DFT results

Task: estimate the PET-OMat-S+D3(BJ) (machine-learned potential) result for tetragonal ZrSiTe [P4/nmm] (biaxial ε_∥ = +0.5%, (100) plane).
Answer: mean atomic volume 20 Å3/atom
Experiment gives unstrained ZrSiTe (P4/nmm) a volume of 21.58 Å³/atom (diffraction).

Q: What does r²SCAN give for orthorhombic AlNiRbF6 [Imma]?
A: The total magnetic moment per atom is 0.0 μ_B/atom.

Task: estimate the LDA result for Hf2S2SeTe [P3m1] (remark: doubtful: it includes the strain energy of another functional's geometry).
Answer: formation energy per atom -1.2 eV per atom

Task: estimate the optB88-vdW result for tetragonal SiSe2 [P42/mnm].
Answer: density of states within about 0.2 eV of the Fermi energy 0.181 states/eV per atom

Task: estimate the GGA-PBE result for rhombohedral ordered In0.8Ga0.2Sb [R3m] (+0.5% axial strain in the [11-20] direction) (remark: doubtful: the k-mesh, or the interpolation on it, may be too coarse).
Answer: density of states within about 0.2 eV of the Fermi energy 0.031 states/eV per atom

Task: estimate the r²SCAN result for trigonal GaIn2Sb3 [P3m1].
Answer: minimum optical phonon frequency ω_min at the Γ point (imaginary modes negative) 35.92 1/cm

Task: estimate the GGA-PBEsol result for trigonal ordered MgS0.75Te0.25 [P3m1].
Answer: K_0 51 GPa

Task: estimate the GGA-PBEsol result for rhombohedral ordered Sc0.5In0.5N [R-3m] (under biaxial strain of +2% in the (0001) plane, other dimensions fixed).
Answer: avg. NN distance r_NN 2.296 angstrom, shortest center-to-vertex distance in the N coordination polyhedron 2.264 angstrom and maximum distance from N to its first-shell neighbors 2.343 angstrom

Q: What does r²SCAN give for rock-salt CsH?
A: The electron effective mass m* is 0.47 m0.

Task: estimate the SevenNet-0 (machine-learned potential) result for NaAgSn [P63/mmc].
Answer: K_0 51 GPa

Q: What does GGA-PBEsol give for trigonal Cd2Zn2Se3Te [P3m1]?
A: The directionally averaged hole effective mass (harmonic mean) is 0.191 m0, the G_Hill is 18.98 GPa, the E_VRH is 50.93 GPa, the second-order elastic constant C11 is 78.44 GPa and the second-order elastic constant C12 is 41.90 GPa.

Q: What does r²SCAN+rVV10 give for orthorhombic GaB2N2P [Amm2] (lattice parameters set to AlB2N2P values)?
A: The electron effective mass m* is 0.38 m0.

Task: estimate the SCAN result for MoPd2NiGe2 [P-4m2] (remark: doubtful: it includes the strain energy of another functional's geometry).
Answer: formation energy per atom -0.2 eV per atom

Task: estimate the GGA-PBEsol result for tetragonal NbAs [I41md] (+1.5% axial strain in the [100] direction).
Answer: minimum optical phonon frequency ω_min at the Γ point (imaginary modes negative) 148.2 1/cm

Task: estimate the MEAM (force field) result for Pt3Cu [Pmmm] (+1.2% uniaxial strain along [001]).
Answer: mean atomic volume 14 Å3/atom

Q: What does GGA-PBE give for cubic SnNiCuIn [F-43m]?
A: The formation energy per atom is 0.4 eV per atom.

Task: estimate the rev-vdW-DF2 result for rhombohedral GaAgTe2 [R3m].
Answer: mean atomic volume 25 Å3/atom
When GaAgTe2 (I-42d) is measured, the volume is 29.51 Å³/atom (diffraction).

Task: estimate the r²SCAN result for orthorhombic ordered W0.5Mo0.5O3 [Imma].
Answer: theoretical lowest direct band-gap energy E_dir 0.481 eV

Q: What does LDA (VWN) give for rock-salt SnSb (biaxial ε_∥ = +2.4%, (001) plane)?
A: The density of states within about 0.2 eV of the Fermi energy is 0.491 states/eV per atom and the average Fermi velocity is 12.76 10⁵ m/s.

Q: What does HSE06 give for cubic NbSTe [F-43m]?
A: The theoretical E_g is 0.0 eV.

Q: What does r²SCAN give for monoclinic Ti2Hf2S7Se [Cm]?
A: The density is 4.809 g cm⁻³, the avg. NN distance r_NN is 2.434 angstrom, the lattice parameter a is 12.26 angstrom, the b is 7.343 angstrom, the unit-cell edge length c is 7.030 angstrom and the conventional unit cell angle β is 124.4 °.

Q: What does MACE-MPA-0 (machine-learned potential) give for monoclinic NbTi2N3 [C2/m] (biaxial ε_∥ = -3%, (001) plane)?
A: The mean atomic volume is 10 Å3/atom.

Task: estimate the LDA result for an atomically thin sheet of ordered ReS1.5Se0.5 (remark: doubtful).
Answer: work function φ 4.9 eV

Q: What does LDA give for tetragonal IrBa2O4 [I4/mmm] (uniaxially strained by +3% along [100], zero transverse strain)?
A: The avg. NN distance r_NN is 2.178 angstrom, the shortest center-to-vertex distance in the Ir coordination polyhedron is 1.973 angstrom and the maximum distance from Ir to its first-shell neighbors is 2.032 angstrom.

Task: estimate the PET-MAD-S 1.6 (machine-learned potential) result for CoPd3Si4 [Pm] (+2.4% biaxial strain in the (001) plane).
Answer: energy relative to the unstrained structure 11.79 meV atom⁻¹ and average in-plane stress (σ_xx + σ_yy)/2 (tensile > 0) 5.496 GPa

Q: What does LDA give for RuNbO4 [Cmmm]?
A: The total magnetic moment per atom is 0.1 μ_B/atom.

Q: What does GGA-PBEsol give for trigonal IrRu3 [P-3m1] (biaxial ε_∥ = +2%, (11-20) plane)?
A: The theoretical E_g is 0.0 eV.

Task: estimate the GFN1-xTB (tight binding) result for monoclinic ordered Hf0.25Ti0.75O2 [C2/m].
Answer: directionally averaged hole effective mass (harmonic mean) 0.793 m0

Task: estimate the PET-MAD-S 1.6 (machine-learned potential) result for Hf3ZrN4 [C2/m].
Answer: mean atomic volume 12 Å3/atom

Q: What does GLLB-SC give for orthorhombic ZnSiN2 [Pna21] (remark: doubtful)?
A: The directionally averaged hole effective mass (harmonic mean) is 1.410 m0.

Q: What does GGA-PBEsol give for tetragonal SnTiPb2O6 [I4mm] (remark: doubtful)?
A: The electron effective mass m* is 0.70 m0.

Task: estimate the GGA-PBE result for tetragonal ordered Cd0.5Zn0.5Te [P-4m2] (biaxial ε_∥ = -3%, (001) plane) (remark: doubtful).
Answer: ε_∞ (isotropic average) 9.328 and long-wavelength refractive index n_∞ averaged over polarisation directions 3.054